DFT results

crystal & symmetry & system & method & remark & result & experimental value \\
\hline
PtLiKF6 & P312, #149 & - & SevenNet-0 (machine-learned potential) & - & formation energy -2.1 eV/atom & - \\
TaNb$_2$W$_2$Ti & Cmmm & - & GGA-PBEsol & - & theoretical band gap 0.0 eV & - \\
1T-platinum diselenide & P-3m1 & +0.75% shear strain between [11-20] and [0001] & r²SCAN+SOC & - & electronic DOS in a window of about ±0.2 eV centered on the Fermi energy 0.143 states/eV per atom & - \\
NaBaAlH$_6$ & F-43m & - & r²SCAN & without LO-TO splitting & ω$_{max}$(Γ) 1546 cm^-1 & - \\
Ta2Pb & Cmcm & - & GGA-PBEsol & - & bulk modulus B$_0$ 166 GPa & - \\
Hf$_4$SiC$_2$P & P-6m2 & - & PET-OMAD-S (machine-learned potential) & - & G$_{VRH}$ 109.3 GPa; Young's modulus E in the Hill approximation 270.7 GPa; elastic stiffness c11 274.9 GPa; elastic stiffness c12 102.0 GPa; elastic stiffness c13 120.3 GPa; elastic stiffness c33 324.3 GPa & - \\
KTlInTaSe$_4$ & I222 & - & PET-OMAD-S+D3(BJ) (machine-learned potential) & - & formation energy -0.6 eV/atom & - \\
Ta3ZrW2 & P4/mmm & +1% uniaxial strain along [001] & rev-vdW-DF2 & - & electronic DOS in a window of about ±0.2 eV centered on the Fermi energy 0.963 states/eV per atom & - \\
RhPtZnCd & Pmmm & on the lattice of RhPtZnIn & MS0 & - & electronic DOS in a window of about ±0.2 eV centered on the Fermi energy 0.412 states/eV per atom & - \\
IrPt$_2$Ni & Pmmm & - & GGA-PBEsol & - & electronic DOS in a window of about ±0.2 eV centered on the Fermi energy 1.621 states/eV per atom; mean Fermi velocity ⟨v$_F$⟩ 2.498 10⁵ m/s; electron spin polarization in an energy window around E$_F$ -1.75 %; G$_{VRH}$ 106.1 GPa; Young's modulus E in the Hill approximation 284.1 GPa; maximum spin magnetic moment on a single atom 0.170 μ_B & - \\
ordered AlAs$_{0.25}$Sb$_{0.75}$ & I-42m & - & r²SCAN & - & harmonic mean of the directional hole effective masses 0.215 m0; ω$_{max}$(Γ) of the simulation cell 354.4 cm^-1 & - \\
In4Te3 & R-3m & on the lattice of Bi4Te3 & GGA-PBEsol & without LO-TO splitting & ω$_{max}$(Γ) 102 cm^-1 & - \\
calcium selenate (CaSeO$_4$) & I-4 & - & GGA-PBEsol & - & volume per atom 25 Å³ per atom & - \\
ordered GeS$_{0.5}$Te$_{0.5}$ & R3m & at 6 GPa & OFR2 & - & theoretical direct gap E$_g$,dir 0.185 eV & - \\
2H-SiC & P63mc & - & DD-r²SCANH & - & theoretical band gap 3.5 eV & band gap = 3.3 eV (2H, 298 K, indirect, approximate) \\
MgZr$_3$N & Pm-3m & - & GGA-PBEsol & without LO-TO splitting & ω$_{max}$(Γ) 542 cm^-1 & - \\
MgIn$_2$SeS$_2$Te & P1 & on the lattice of MgGa2SeS2Te & r²SCAN & - & static dielectric constant κ 9 & - \\
hexagonal zinc telluride & P6$_3$mc & +2.25% shear strain between [0001] and [1-100] & PET-MAD-S 1.6+D3(BJ) (machine-learned potential) & - & mean phonon thermal conductivity κ$_{ph}$ at a temperature of 300 K 27.42 W/m-K; lattice thermal conductivity κ$_⊥$ (normal to c) at room temperature 27.09 W/m-K; lattice thermal conductivity κ$_L$ along c at room temperature 28.09 W/m-K; average κ$_L$ at room temperature (isotopically pure) 28.73 W/m-K & unstrained ZnTe (F-43m): thermal conductivity = 18 W/(m K) (300 K), thermal conductivity = 0.18 W/(cm K) (300 K, lattice part) \\
Pb$_2$AlTaO$_6$ & Fm-3m & on the lattice of Ba2AlTaO6 & HSE06 & - & mean nearest-neighbor separation 2.143 Å; average distance from the Pb site to its 12 nearest neighbors 2.813 Å & - \\
TaRh$_7$ & Fm-3m & - & HSE06 & - & theoretical band gap 0.0 eV & - \\
AuIn$_3$As$_2$Te$_2$ & P-4m2 & at 8 GPa & OFR2 & - & volume per atom 27 Å³ per atom & - \\
chalcopyrite Ga$_{0.5}$Al$_{0.5}$As & I-42d & - & GGA-PBEsol & - & volume per atom 23 Å³ per atom & - \\
CdSnZn2Te4 & C2/m & +1% biaxial strain in the (010) plane & HSE06 & - & volume per atom 27 Å³ per atom & - \\
ZrCo$_2$P$_2$ & I4/mmm & - & BLYP & - & formation energy -0.7 eV/atom & - \\